LiBaBi (space group #194); PET-MAD-S 1.6 (machine-learned potential); compression modulus: 25 GPa
TaPd (space group #129); PET-OMat-S (machine-learned potential); formation energy from the elements: -0.4 eV atom⁻¹
ZrNiCuAl (space group #164); HSE12s+SOC; average volume per atom: 15 Å^3/atom
Ba₃SiO₅ (space group #215); GGA-PBEsol; shear modulus (VRH average): 30.73 GPa; Young's modulus (Voigt–Reuss–Hill average): 82.00 GPa; C11: 114.3 GPa; C12: 66.45 GPa; C44: 36.35 GPa
ordered BaS₀.₂₅Se₀.₇₅ (space group #65), -2.4% biaxial strain in the (100) plane; r²SCAN; E_strain: 10.38 meV atom⁻¹; average in-plane stress (tensile positive): -1.998 GPa
RuAl2 (space group I4/mmm); r²SCAN; average volume per atom: 14 Å^3/atom
Ga₃Ge (space group #225); SCAN+rVV10 (remark: doubtful: the k-mesh, or the interpolation on it, may be too coarse); density of states N(E) averaged over approximately EF ± 0.2 eV: 0.337 states/eV per atom; average vF: 13.95 10⁵ m/s
ordered NaTaSe₀.₅S₁.₅ (space group #156); r²SCAN; average volume per atom: 18 Å^3/atom
ordered In₀.₅Al₀.₅P₀.₇₅As₀.₂₅ (space group #115); LDA; lowest zone-centre optic mode frequency (negative when imaginary): 50.52 1/cm
CsPO₃ (space group #71); r²SCAN; max. Γ phonon freq. (computed cell): 1280 1/cm
BaSrAuP (space group #216); EV93; linear birefringence (e-ray index minus o-ray index): 0.000
WZn₂Ga (space group #123); LDA; average volume per atom: 14 Å^3/atom
4H-GaSe, +2% uniaxial strain along [1-100], other dimensions held; GAM; calculated lowest direct band-gap energy E_dir: 0.903 eV; vs experiment: GaSe (P63mc): band gap 3.5 eV (film, 1 layer, 77 K, scanning tunnelling spectroscopy)
ScIr₂Ga₂ (space group #139); GGA-PBEsol (remark: without LO-TO splitting); maximum zone-center phonon frequency (no LO-TO splitting): 307 1/cm
PbSc₂GeO₆ (space group #146); HISS; calculated E_gap: 4.1 eV
Pt₂InF₈ (space group #12), +1% biaxial strain in the (010) plane; MS-B86bl; density of states N(E) averaged over approximately EF ± 0.4 eV: 0.232 states/eV per atom
CsPbTlCl₆ (space group #149), +1% biaxial strain in the (11-20) plane; GGA-PBEsol; average volume per atom: 37 Å^3/atom
Ti5MoCo4 (space group P4/mmm), +1.5% biaxial strain in the (110) plane; GGA-PBEsol; lowest zone-centre optic mode frequency (negative when imaginary): 57.34 1/cm
Mg₅OSe₄ (space group #119); LDA; hole eff. mass (directional harmonic avg.): 1.419 m_0
AgAlS₂ (space group #156); HSE; calculated lowest direct band-gap energy E_dir: 2.949 eV; vs experiment: AgAlS2 (chalcopyrite, I-42d): band gap 3.13 eV
Al5P3Sb2 (space group R3m); GGA-PBEsol; compression modulus: 69 GPa
Cd3Al3Sb3S2O (space group Cm); GGA-PBEsol; average volume per atom: 25 Å^3/atom
Na₂PbBr₄ (space group #65); MS2; calculated E_gap: 3.5 eV
PbP (space group #160); LDA; density of states N(E) averaged over approximately EF ± 0.2 eV: 0.291 states/eV per atom; average vF: 5.683 10⁵ m/s
ordered Mg₀.₂Zn₀.₈Te (space group #166); GGA-PBEsol (remark: without LO-TO splitting); maximum zone-center phonon frequency (no LO-TO splitting): 219 1/cm
AgTaPt2 (space group Pmm2); LDA (remark: doubtful: it includes the strain energy of another functional's geometry); formation energy from the elements: -0.3 eV atom⁻¹
RhSn (space group #194); HISS; lowest zone-centre optic mode frequency (negative when imaginary): 150.9 1/cm
NbTeSe₄ (space group #15); PBEsol+DMFT; largest long-lived d-shell local moment in the paramagnetic state: 0.444 μ_B; largest instantaneous d-shell magnetic moment: 1.752 μ_B; quasiparticle mass enhancement factor m*/mb: 1.296
ordered Cd₀.₂₅Zn₀.₇₅Se₀.₇₅Te₀.₂₅ (space group #25); PET-OMat-S (machine-learned potential); formation energy from the elements: -0.6 eV atom⁻¹
La₄SiSeS₂ (space group #10), on the lattice of Y4SiSeS2; optB88-vdW; calculated E_gap: 0.0 eV
ordered Cs₀.₅Rb₀.₅NaSe (space group #99); GGA-PBEsol; compression modulus: 20 GPa
Sn₂OFBr (space group #67), +1.8% shear strain between [010] and [001]; HSE; calculated lowest direct band-gap energy E_dir: 2.670 eV